| Formula | Space group | Functional | Result | measured |
|---|---|---|---|---|
| hexagonal diamond elemental silicon | - | Tersoff (force field) | c$_{44}$ 45.39 GPa; ν (Hill average) 0.274; theoretical Vickers hardness (H$_{v}$, empirical model) 7.847 GPa; polycrystalline longitudinal sound velocity 8.473 km/s; v$_{t}$ (polycrystal) 4.725 km/s; Debye temperature (elastic) 576.7 K | Si (Fd-3m): Poisson's ratio = 0.23 (polycrystal), Vickers hardness = 12 GPa, longitudinal speed of sound = 8.929 km/s (298 K, quasi-isotropic); Si (cubic, Fd-3m): transverse speed of sound = 5.3 km/s; Si (diamond, Fd-3m): Debye temperature = 658 K |
| Pb$_{2}$HgS$_{2}$Te | P3m1 | r2SCAN | c$_{44}$ 13.54 GPa; ν (Hill average) 0.372; polycrystalline longitudinal sound velocity 2.293 km/s; v$_{t}$ (polycrystal) 1.034 km/s; Debye temperature (elastic) 110.2 K | - |
| Pb$_{6}$S$_{5}$Se | P-3m1 | PET-OMat-S (machine-learned potential) | c$_{44}$ 40.32 GPa | - |
| Li$_{2}$NaAs | Fm-3m | LDA | c$_{44}$ 36.43 GPa; ν (Hill average) 0.194; polycrystalline longitudinal sound velocity 5.159 km/s; v$_{t}$ (polycrystal) 3.179 km/s; Debye temperature (elastic) 420.0 K | - |
| NiAs-type rhodium monotelluride | - | PET-OMAD-S (machine-learned potential) | c$_{44}$ 35.74 GPa | - |
| rock-salt LaS | Fm-3m | PBE | c$_{44}$ 23.24 GPa; ν (Hill average) 0.287; polycrystalline longitudinal sound velocity 4.912 km/s; v$_{t}$ (polycrystal) 2.683 km/s; Debye temperature (elastic) 302.8 K | Debye temperature = 276 K (NaCl type, calorimetric, from specific heat at helium temperatures) |
| Hf$_{2}$ZrTi$_{2}$N$_{5}$ | R-3m | MACE-MPA-0 (machine-learned potential) | c$_{44}$ 146.4 GPa; ν (Hill average) 0.280; polycrystalline longitudinal sound velocity 6.867 km/s; v$_{t}$ (polycrystal) 3.795 km/s; Debye temperature (elastic) 566.5 K | - |
| GaAl4BN6 | P3m1 | PET-OMat-S (machine-learned potential) | c$_{44}$ 104.0 GPa; ν (Hill average) 0.338; theoretical Vickers hardness (H$_{v}$, empirical model) 10.94 GPa; polycrystalline longitudinal sound velocity 8.907 km/s; v$_{t}$ (polycrystal) 4.402 km/s; Debye temperature (elastic) 680.8 K | - |